Computed values

Zn3N2 [P63/mmc] by DFT-LDA → calculated Eg 0.0 eV; vs experiment: Zn3N2 (cubic anti-bixbyite, Ia-3): optical gap 1.31 eV (film, optical transmittance and reflectance)
Hf2ZrVN4 [No. 47], lattice parameters set to Hf2ZrTiN4 values by HSE → net magnetization 0.3 μB/atom
VMoS3Se [No. 156] by rVV10 → cell volume per atom 19 Å³ per atom
Sb2Te3 [No. 164], uniaxial strain ε = +2% along [1-100] by CHGNet 0.3.0+D3(BJ) (machine-learned potential) → cell volume per atom 32 Å³ per atom; vs experiment: unstrained Sb2Te3 (R-3m): volume 31.24 Å³/atom (diffraction)
La2Zn3In5 [No. 5] by GGA-PBEsol → electronic density of states near the Fermi level (within about 0.2 eV) 0.262 states/eV per atom
Ga2S3 [No. 109], uniaxial strain ε = -2% along [001] by HSE → lattice parameter along the a axis 6.801 angstrom, unit cell dimension c 10.49 angstrom, density 3.224 g/cm3, nearest-neighbor distance averaged over all atoms 2.245 angstrom, shortest S–neighbor distance in the first coordination shell 2.223 angstrom, distance from S to its farthest first-shell neighbor 2.338 angstrom; vs experiment: unstrained Ga2S3 (Cc): density 3.65 g/cm³ (298 K)
Co2PtPd [Pmmm] by r²SCAN → cell volume per atom 13 Å³ per atom
Pb2H3I [No. 164] by PET-OMat-S (machine-learned potential) → cell volume per atom 19 Å³ per atom
C6H8N2O4S [No. 11] by r2SCAN+D3(BJ) (remark: doubtful) → electron effective mass 3.11 m_e
BeZnSeTe [No. 160] by PBEsol0 → calculated minimum direct band gap 3.128 eV
SrTi2O4 [No. 63] by r²SCAN → electronic density of states near the Fermi level (within about 0.4 eV) 0.416 states/eV per atom
Ta4RhSn [I422] by HSE12s → calculated Eg 0.0 eV
Sc3In3Sb2Te4 [No. 2] by TM (remark: doubtful: it includes the strain energy of another functional's geometry) → ΔHf -0.6 eV/atom
La2RhGa4Ge2 [No. 139] by HSE (remark: doubtful: it includes the strain energy of another functional's geometry) → ΔHf -0.8 eV/atom
Sr2IrPtSi2 [No. 115], under +5.4% shear between [100] and [001] by PBEsol+SOC → electronic density of states near the Fermi level (within about 0.2 eV) 0.341 states/eV per atom
double perovskite Sr2AlTaO6 [No. 225], ε_biax = +1.5% in the (110) plane, all other strains zero by HSE → strong-absorption onset (α = 10 μm⁻¹) 5.440 eV, reflectivity at 589 nm 11.61 %, refractive index n (λ = 589 nm) 2.034, extinction coefficient κ (λ = 589 nm) 0.000, refractive index n (λ = 193 nm) 2.002, extinction coefficient κ (λ = 193 nm) 1.546